the LiTb2Pd5(211) surface [I4/mmm] was studied in r²SCAN, where its specific surface energy equals 1.5 J/m^2. Within r²SCAN+rVV10, the (012) surface of CsGaP [Immm] is found to have a work function Φ of 3.0 eV. Within r²SCAN, a Zn(i) center in NiAs-type NiS (remark: with the framework broken) is found to have an interstitial zinc binding energy of -1.42 eV. Within r²SCAN+rVV10, V3Se4 [C2/m] is found to have a computed band gap of 0.0 eV. Within r²SCAN, Cu3NiO6 [Cmmm] is found to have an E_form of -0.6 eV per atom. The (0001) surface of Sc2TeI2 [R-3m] was studied in r²SCAN+D4, where its specific surface energy equals 0.1 J/m^2. the ThTcGe2(210) surface [Pnma] was studied in r²SCAN+rVV10, where its specific surface energy equals 1.4 J/m^2. CaSc2O4 [Fd-3m] (NM calculation) was studied in r²SCAN+U+rVV10, where its E_form equals -3.7 eV per atom. Mg4Mo2O9 [C2/c] was studied in r²SCAN, where its computed minimum vertical gap between the valence and conduction bands equals 0.44 eV. Within the study of a defect (r²SCAN+rVV10, against HSE06's band edges), interstitial Cu in Al2BiP [I-42d] is found to have a defect formation energy E_f (E_F at midgap, most favorable chemical potentials) of 1.83 eV and an interstitial formation energy at mid-gap (elemental reference) of 1.24 eV. Within r²SCAN, the CsBiF6(11-20) surface [R-3] is found to have a specific surface energy of 0.1 J/m^2. Fe5Co4Ge [C2/m] was studied in r²SCAN, where its rigidity modulus equals 109 GPa and its Young's modulus E equals 274 GPa. Ba2Ga7Sn [P4mm] was studied in r²SCAN+rVV10, where its E_form equals -0.5 eV per atom. Within PBEsol, the UMoC2(212) surface [Pnma] is found to have a work function Φ of 3.5 eV. Within r²SCAN+U, Y4Ti3SnO14 [R-3m] is found to have a theoretical density of 5.30 g/cm³ and an energy relative to the most stable decomposition products of 4 meV per atom. An Al(i) center in Mn4Ni15Ga [P4/mmm] was studied in r²SCAN (remark: with the framework broken), where its interstitial aluminum binding energy equals -2.06 eV. the ilmenite NaSbO3(0001) surface was studied in r²SCAN, where its specific surface energy equals 0.3 J/m^2. the MoN(20-21) surface [P6_3/mmc] was studied in PBEsol, where its specific surface energy equals 2.3 J/m^2. Y6C2N [C2/m] was studied in r²SCAN+rVV10, where its surface energy of the most stable facet and termination equals 0.99 J/m^2 and its Φ (lowest-energy face, lowest-energy termination) equals 3.85 eV. Within r²SCAN+D4, CuTa2S4 [P3m1] is found to have a net spin moment of 0.0 μ_B/atom. Within r²SCAN+U ΔSCF, scaled to measurement, BaMg2Ga2N4 [P4/m] is found to have an estimated E_abs (Ce³⁺, lowest 4f→5d) of 2.26 eV. Ba2Ca2P2O [I4/mmm] was studied in r²SCAN+rVV10, where its computed band gap equals 0.8 eV. Within r²SCAN+rVV10, ZrTeS [P3m1] is found to have a rigidity modulus of 21 GPa and a Young's modulus E of 51 GPa. LiBaN [P4_2/mmc] was studied in HSE06, where its computed minimum vertical gap between the valence and conduction bands equals 0.52 eV and its bandgap calculated with spin–orbit coupling (SOC) equals 0.30 eV. Within r²SCAN, Ag2CdGeTeSe3 [P1] is found to have an electronic contribution to the dielectric constant from r2SCAN of 8.97. Ni2Mo3O8 [P63mc] was studied in r²SCAN+U (remark: the magnetic order is undecided), where its net spin moment equals 0.3 μ_B/atom. Within r²SCANh, Ba3Fe3Ge2NbO14 [P321] is found to have a computed band gap of 3.5 eV. A V(Mg) center in corundum-type Mg4Nb2O9 was studied in the study of a defect (r²SCAN, against HSE06's band edges, with one trapped carrier's self-interaction removed), where its defect formation energy E_f (E_F at midgap, most favorable chemical potentials) equals 1.70 eV. Within HSE06, Ag2ZnSiTe4 [I-4] is found to have an E_form of -0.3 eV per atom. Within r²SCAN+rVV10, NiCrTe4 [C2/m] is found to have an E_form of -0.3 eV per atom. Al4GeO8 [C2/m] was studied in a search for hops corrected in HSE06 (with a learned potential, which alone relaxed some or all structures), where its HSE06 migration barrier of interstitial Cu along the lowest-energy path equals 0.017 eV. In experiments on LuVO4 (I41/amd), the volume is 12.80 Å³/atom (298 K, diffraction). Within HSE06, zircon-type LuVO4 [I41/amd] is found to have a volume per atom of 13 Å^3/atom.